{"formula": "C₄H₄TlI₃N₂", "sg": "P-1", "case": "-0.75% uniaxial strain parallel to [010]", "xc": "HSE06+D3(BJ)", "remark": "doubtful", "effective mass of electrons [m₀]": 1.65}
{"formula": "Li8SnPbO8", "sg": "Amm2", "case": "on the lattice of Li8SnGeO8", "xc": "DFT-r2SCAN", "effective mass of electrons [m₀]": 0.62}
{"formula": "Y6ScGaN8", "sg": "P2/m", "xc": "r2SCAN-L", "effective mass of electrons [m₀]": 0.25}
{"formula": "Ca₂HfGeO₆", "sg": "I4/m", "xc": "DFT-r2SCAN", "effective mass of electrons [m₀]": 0.56}
{"formula": "LaY₃Ge₂Mo₂O₁₆", "sg": "C2", "xc": "DFT-PBEsol", "remark": "doubtful", "effective mass of electrons [m₀]": 2.09}
{"formula": "moganite (silica)", "sg": "C2/c", "xc": "DFT-PBEsol", "effective mass of electrons [m₀]": 0.50, "observed": "SiO2 (amorphous): electron mass 0.5 m_e (film, tunnelling effective mass, thermally grown thin oxide, Fowler-Nordheim tunnelling)"}
{"formula": "Li2TiBr6", "sg": "P-31m", "xc": "rev-vdW-DF2", "remark": "doubtful", "effective mass of electrons [m₀]": 3.02}
{"formula": "C₆H₁₈SSi₂", "sg": "C2/c", "xc": "rVV10", "effective mass of electrons [m₀]": 0.53}
{"formula": "Cd2Mg3Te5", "sg": "I-4m2", "xc": "SCAN+rVV10", "effective mass of electrons [m₀]": 0.15}
{"formula": "Mg₃OSe₂", "sg": "Immm", "xc": "TPSS", "effective mass of electrons [m₀]": 0.18}
{"formula": "C₁₄H₄S₁₂", "sg": "P-1", "xc": "rVV10", "effective mass of electrons [m₀]": 2.46}
{"formula": "La₂NiHfO₆ (lanthanum nickel hafnium oxide)", "sg": "R-3", "xc": "DFT-PBEsol", "remark": "not the ground state; doubtful", "effective mass of electrons [m₀]": 1.34}
{"formula": "C₂N₄O₄S₃", "sg": "C2/c", "xc": "r2SCAN+D3(BJ)", "effective mass of electrons [m₀]": 3.04}
{"formula": "TiS2O6", "sg": "P-3m1", "xc": "optB88-vdW", "remark": "doubtful", "effective mass of electrons [m₀]": 1.44}
{"formula": "CsCuSe", "sg": "Cmcm", "xc": "DFT-r2SCAN", "effective mass of electrons [m₀]": 0.38}
{"formula": "Zn₃V₂O₈ (zinc orthovanadate)", "sg": "C2/m", "xc": "PBEsol+U", "effective mass of electrons [m₀]": 2.23}
{"formula": "BeCd₂Se₂Te", "sg": "P3m1", "xc": "PBEsol+SOC", "effective mass of electrons [m₀]": 0.09}
{"formula": "C₇H₅ClO₂", "sg": "P2₁", "xc": "rVV10", "remark": "doubtful: the cell isn't fully relaxed", "effective mass of electrons [m₀]": 4.07}
{"formula": "AlB2N3", "sg": "P63/m", "xc": "rVV10", "effective mass of electrons [m₀]": 0.43}
{"formula": "Rb₂Al₂BiAsH₂", "sg": "Pm", "xc": "DFT-PBEsol", "effective mass of electrons [m₀]": 0.12}
{"formula": "Ba3CaO4", "sg": "Cmmm", "xc": "TPSS", "effective mass of electrons [m₀]": 0.52}
{"formula": "B₃Al₅As₃P₅", "sg": "R3m", "xc": "DFT-r2SCAN", "effective mass of electrons [m₀]": 0.25}
{"formula": "BeAg2HfS4", "sg": "I-42m", "xc": "DFT (LDA)", "remark": "doubtful", "effective mass of electrons [m₀]": 3.10}
{"formula": "Bi₂O₂Se (bismuth oxyselenide)", "sg": "I4/mmm", "case": "-0.8% uniaxial strain parallel to [100]", "xc": "DFT-r2SCAN", "effective mass of electrons [m₀]": 0.19, "observed": "unstrained Bi2O2Se (body-centred tetragonal, I4/mmm): electron mass 0.14 m_e (single crystal, in the basal plane, 10 K, ARPES)"}